Simulation summary

crystal & space group & case & experiment & theory & remark & result \\
\hline
MoWTaN$_3$ & R3 & - & - & rev-vdW-DF2 & - & density of electronic states g(E) within roughly 0.2 eV on either side of the Fermi level 0.494 states/eV per atom \\
Ti2SiPb & P-6m2 & - & - & LDA & - & density of electronic states g(E) within roughly 0.2 eV on either side of the Fermi level 0.583 states/eV per atom; ⟨v$_F$⟩ 2.788 10⁵ m/s \\
Mo$_3$Ge$_2$Si$_4$ & Fmm2 & - & - & r2SCAN & - & density of electronic states g(E) within roughly 0.2 eV on either side of the Fermi level 0.077 states/eV per atom \\
Cu$_3$Pd$_3$Ge$_2$ & R$\bar{3}$m & at 4 GPa & - & LAK & - & density of electronic states g(E) within roughly 0.2 eV on either side of the Fermi level 0.310 states/eV per atom \\
AgLi$_2$P & P6$_3$/mmc & - & - & revPBE & - & density of electronic states g(E) within roughly 0.2 eV on either side of the Fermi level 0.060 states/eV per atom \\
MoZrSnSe$_6$ & P3m1 & - & - & rev-vdW-DF2 & - & density of electronic states g(E) within roughly 0.2 eV on either side of the Fermi level 0.272 states/eV per atom \\
alpha-Sn & Fd-3m & +1.5% uniaxial strain along [111] & - & PBEsol & - & density of electronic states g(E) within roughly 0.2 eV on either side of the Fermi level 0.071 states/eV per atom; ΔE vs. the undeformed cell 1.202 meV/atom; axial stress under uniaxial loading (tensile positive) 0.905 GPa \\
ThAu2 & P6/mmm & - & - & r2SCAN & - & density of electronic states g(E) within roughly 0.2 eV on either side of the Fermi level 0.554 states/eV per atom; ⟨v$_F$⟩ 5.290 10⁵ m/s \\
NbSiC2 & R3m & - & - & AM05 & - & density of electronic states g(E) within roughly 0.2 eV on either side of the Fermi level 0.458 states/eV per atom; ⟨v$_F$⟩ 3.407 10⁵ m/s \\
Ru$_2$ThGe$_2$ & I4/mmm & - & - & AM05 & - & density of electronic states g(E) within roughly 0.2 eV on either side of the Fermi level 0.486 states/eV per atom \\
Ga$_4$Ag$_3$Ba & P4/mmm & - & - & PBE & - & density of electronic states g(E) within roughly 0.2 eV on either side of the Fermi level 0.485 states/eV per atom \\
GaCuSrP$_2$ & I$\bar{4}$m2 & on the lattice of BaCuGaP2 & - & rev-vdW-DF2 & doubtful & density of electronic states g(E) within roughly 0.2 eV on either side of the Fermi level 0.061 states/eV per atom \\
ordered Zr$_{0.5}$Ti$_{0.5}$Si & Pmc2$_1$ & +2.4% biaxial strain in the (001) plane, other dimensions held & - & PBEsol & - & density of electronic states g(E) within roughly 0.2 eV on either side of the Fermi level 0.310 states/eV per atom; ΔE vs. the undeformed cell 19.53 meV/atom; average in-plane stress (tensile positive) 7.860 GPa \\
PbMg$_2$Ba & P4/mmm & - & - & LDA & - & density of electronic states g(E) within roughly 0.2 eV on either side of the Fermi level 0.673 states/eV per atom; ⟨v$_F$⟩ 4.956 10⁵ m/s \\
Cd2AsI & P-6m2 & - & - & r2SCAN & - & density of electronic states g(E) within roughly 0.2 eV on either side of the Fermi level 0.182 states/eV per atom; ⟨v$_F$⟩ 4.657 10⁵ m/s \\
Ni$_4$PdPtFe$_2$ & Pmmm & - & - & LDA & - & density of electronic states g(E) within roughly 0.2 eV on either side of the Fermi level 0.949 states/eV per atom; DOS spin polarization near E$_F$ -61.23 %; maximum atom-resolved spin moment 2.872 μ_B \\
ordered NiGe$_{0.5}$Si$_{0.5}$ & P2$_1$/m & - & - & optB86b-vdW & - & density of electronic states g(E) within roughly 0.2 eV on either side of the Fermi level 0.281 states/eV per atom \\
Ni2HgSi & P4/mmm & at 8 GPa & - & PBE & - & density of electronic states g(E) within roughly 0.2 eV on either side of the Fermi level 0.340 states/eV per atom; ⟨v$_F$⟩ 6.316 10⁵ m/s \\
double perovskite MoCoBa$_2$O$_6$ & - & - & ordered moment 2 μB (for Co, 4 K, neutron diffraction) & PBEsol+U & - & density of electronic states g(E) within roughly 0.2 eV on either side of the Fermi level 0.457 states/eV per atom; DOS spin polarization near E$_F$ -100 %; maximum atom-resolved spin moment 2.721 μ_B \\
WTaC$_2$ & P4/mmm & -1.2% biaxial strain in the (001) plane & - & r2SCAN & - & density of electronic states g(E) within roughly 0.2 eV on either side of the Fermi level 0.390 states/eV per atom; ⟨v$_F$⟩ 8.413 10⁵ m/s; average in-plane stress (tensile positive) -10.96 GPa \\
ordered Sn$_{0.25}$Ge$_{0.75}$ & R3m & +0.5% biaxial strain in the (0001) plane & - & PBEsol & - & density of electronic states g(E) within roughly 0.2 eV on either side of the Fermi level 0.071 states/eV per atom; ΔE vs. the undeformed cell 0.429 meV/atom; average in-plane stress (tensile positive) 0.648 GPa \\
Sc$_6$GaC$_2$Bi & P4/mmm & +1% uniaxial strain along [001] & - & PBEsol & - & density of electronic states g(E) within roughly 0.2 eV on either side of the Fermi level 0.504 states/eV per atom; ΔE vs. the undeformed cell 1.177 meV/atom; axial stress under uniaxial loading (tensile positive) 2.167 GPa \\
Mn2IrPd & P4/mmm & - & - & PBE & not the ground state & density of electronic states g(E) within roughly 0.2 eV on either side of the Fermi level 0.726 states/eV per atom; ⟨v$_F$⟩ 3.129 10⁵ m/s; DOS spin polarization near E$_F$ 45.59 %; maximum atom-resolved spin moment 3.752 μ_B \\
CoAgSnSb & Pmn21 & on the lattice of CoAgGaSb & - & PBE & - & density of electronic states g(E) within roughly 0.2 eV on either side of the Fermi level 0.688 states/eV per atom \\
SnTiS$_4$ & - & two-dimensional (2D) nanosheet & - & PBE & - & density of electronic states g(E) within roughly 0.2 eV on either side of the Fermi level 0.138 states/eV per atom \\
WHfO4 & Cmmm & - & - & PW91 & - & density of electronic states g(E) within roughly 0.2 eV on either side of the Fermi level 0.760 states/eV per atom \\
FeRuTi$_2$O$_6$ & R3 & - & - & RPBE & - & density of electronic states g(E) within roughly 0.2 eV on either side of the Fermi level 0.379 states/eV per atom; DOS spin polarization near E$_F$ -98.56 %; maximum atom-resolved spin moment 3.554 μ_B \\
NbTiHf$_2$N$_4$ & Cmmm & +0.5% biaxial strain in the (001) plane & - & LDA & - & density of electronic states g(E) within roughly 0.2 eV on either side of the Fermi level 0.402 states/eV per atom \\
Lu2ScNb & Pmm2 & - & - & LDA & - & density of electronic states g(E) within roughly 0.2 eV on either side of the Fermi level 1.168 states/eV per atom; ⟨v$_F$⟩ 2.394 10⁵ m/s \\
A15 Nb$_3$Sb & - & - & - & AM05 & doubtful & density of electronic states g(E) within roughly 0.2 eV on either side of the Fermi level 0.458 states/eV per atom \\
C15 Co$_2$Zr & - & - & - & r2SCAN & - & density of electronic states g(E) within roughly 0.2 eV on either side of the Fermi level 1.211 states/eV per atom \\
RuBi$_2$PbO$_6$ & Pmm2 & at 8 GPa & - & r2SCAN & - & density of electronic states g(E) within roughly 0.2 eV on either side of the Fermi level 0.280 states/eV per atom \\